rigid-ion Morse (force field) predicts that cubic SrTiO3 (Pm-3m) (at 4 GPa) (remark: without LO-TO splitting) has a highest phonon wavenumber at q = 0 (without LO–TO splitting) of 713 cm^-1. Experiment gives SrTiO3 (cubic perovskite, Pm-3m) at ambient pressure a highest zone-centre phonon of 544 cm⁻¹ (single crystal, 300 K, infrared ellipsometry). PET-OMat-S+D3(BJ) (machine-learned potential) predicts that LiAgGa2S4 (I-42m) (+2.4% biaxial strain in the (001) plane) has a ΔE vs. the undeformed cell of 5.817 meV per atom and a mean in-plane stress σ∥ (positive = tensile) of 1.896 GPa. DFT-PBE predicts that full-Heusler Rh2MnSi has a magnetization M of 1.2 Bohr magnetons per atom. DFT-r2SCAN predicts that Sr2TlAsI2 (P-6m2, No. 187) has a calculated minimum direct band gap of 0.705 eV. GW (G₀W₀@PBE) predicts that strontium hafnium oxide (SrHfO3) (Amm2, No. 38) (P = 10 GPa) has a calculated Eg of 5.7 eV. In experiments on SrHfO3 (cubic perovskite, Pm-3m) at ambient pressure, the band gap is 6.1 eV. DFT-HSE06 gives Ge3Si (P-3m1) (+0.8% uniaxial strain along [0001]) a calculated Eg of 0.8 eV. DFT-PBE gives La2ScAlO6 (P4/mmm, No. 123) (P = 4.5 GPa) an average volume per atom of 12 Å³/atom. DFT-PBEsol gives AgBiSeTe (R3m) an average volume per atom of 32 Å³/atom. DFT-r2SCAN predicts that Mg2Bi (P-6m2, No. 187) has an average volume per atom of 26 Å³/atom. DFT-PBE predicts that cubic NaTaO3 (Pm-3m) has an average volume per atom of 13 Å³/atom. Experimentally, it has a volume of 12.15 Å³/atom (diffraction). DFT-PBE predicts that Ti4NbN5 (I4/m, No. 87) (-3% isotropic strain within the (001) plane) has an average volume per atom of 9 Å³/atom. DFT-PBEsol predicts that TaWCo6 (P-6m2) (+0.75% biaxial strain in the (11-20) plane) has an electronic density of states near the Fermi level (within about 0.2 eV) of 0.965 states/eV per atom, a ΔE vs. the undeformed cell of 2.271 meV per atom and a mean in-plane stress σ∥ (positive = tensile) of 4.131 GPa. DFT-PBEsol gives Cs2Zn3GeAs4 (C222, No. 21) (same cell size and shape as Rb2Zn3GeAs4) an electronic density of states near the Fermi level (within about 0.2 eV) of 0.119 states/eV per atom. DFT-PBE predicts that a 2D slab of manganous fluoride (MnF2) has a valence band maximum below the vacuum level of 5.8 eV. r2SCAN+D3(BJ) gives WVS4 (P-6m2) (+1% biaxial strain in the (0001) plane) a calculated Eg of 0.0 eV. DFT-HSE06 gives rock-salt CrN (Fm-3m) (remark: not the ground state) a largest single-site spin moment (m_max) of 2.819 μB. When CrN (Fm-3m) is measured, the ordered moment is 2.4 μB (for Cr, in the orthorhombic phase below the Néel point, by neutron diffraction).